## LiCu7 (No. 225)
DFT-r2SCAN results
calculated band gap: 0.0 eV

## BiGa15Te8Se32 (No. 82)
DFT-r2SCAN results
calculated band gap: 1.4 eV

## In7GaO12 (No. 15)
DFT-HSE06 results
calculated band gap: 2.7 eV

## Ca2SnO4 (No. 61)
DFT-HSE06 results
calculated band gap: 4.8 eV
experiment: Ca2SnO4 (Pbam): band gap 5.05 eV

## Ta2CoB2 (Immm)
DFT-r2SCAN results
calculated band gap: 0.0 eV

## InGaS3 (P61)
DFT-HSE06 results
calculated band gap: 3.2 eV
experiment: band gap 2.73 eV (imaging spectroscopic ellipsometry)

## Zn3WN4 (Pmn21)
G0W0 with spin-orbit coupling results
calculated band gap: 3.8 eV
experiment: band gap 4.0 eV (powder, diffuse reflectance)

## TiV2O4 (No. 65)
r2SCAN+rVV10 results
calculated band gap: 0.4 eV

## In24CrSi11S36 (No. 1)
DFT-HSE06 results
calculated band gap: 1.1 eV

## K2ZnTe2 (No. 72)
DFT-HSE06 results
calculated band gap: 2.9 eV
experiment: band gap 3.0 eV (powder, optical)

## Ba15SnO4F24 (No. 8)
PBE0 results
calculated band gap: 5.7 eV

## Bi4SnS7 (No. 164)
HSE06+D3 results
calculated band gap: 0.9 eV

## Al4GeS4 (No. 216)
DFT-HSE06 results
calculated band gap: 3.7 eV

## Ba6ThO8 (No. 225)
DFT-HSE06 results
calculated band gap: 4.1 eV

## Ba3AgSn3 (No. 12)
r2SCAN+rVV10 results
calculated band gap: 0.0 eV

## CsSbF6 (No. 148)
r2SCAN+rVV10 results
calculated band gap: 6.3 eV